With r2SCAN+rVV10, we obtain for rhombohedral CsK2Ag3As2 (space group R-3m, No. 166) a mean atomic volume of 28.2 Å³ per atom. When ScSe (Fm-3m) is measured, the volume is 20.09 Å³/atom (diffraction). With r2SCAN, we obtain for rock-salt scandium monoselenide (space group Fm-3m, No. 225) a mean atomic volume of 20.4 Å³ per atom. With r2SCAN, we obtain for rhombohedral HgPb4 (space group R-3m, No. 166) a mean atomic volume of 30.2 Å³ per atom. Calculations on HfZr4N5 (space group P63/mmc) with r2SCAN yield a mean atomic volume of 12.0 Å³ per atom. Calculations on cubic MnPd7 (space group Fm-3m, No. 225) with r2SCAN yield a mean atomic volume of 14.9 Å³ per atom. Calculations on orthorhombic YCoAl2 (space group Cmcm, No. 63) with r2SCAN yield a mean atomic volume of 17.6 Å³ per atom. Calculations on Ag4HfTe4 (space group I-42m) with r2SCAN+rVV10 yield a mean atomic volume of 29.6 Å³ per atom. Calculations on rhombohedral Ni2PdSi4 (space group R-3m, No. 166) with r2SCAN yield a mean atomic volume of 13.6 Å³ per atom. Calculations on monoclinic Ba2MgIn3 (space group Cm, No. 8) with r2SCAN+rVV10 yield a mean atomic volume of 32.4 Å³ per atom. With rev-vdW-DF2, we obtain for tetragonal Rb2OsO2F4 (space group I4/mmm, No. 139) a mean atomic volume of 17.9 Å³ per atom. With r2SCAN, we obtain for orthorhombic YRuO3 (space group Pnma, No. 62) a mean atomic volume of 11.4 Å³ per atom. With r2SCAN, we obtain for monoclinic V2NiAs3 (space group C2/m, No. 12) a mean atomic volume of 15.5 Å³ per atom.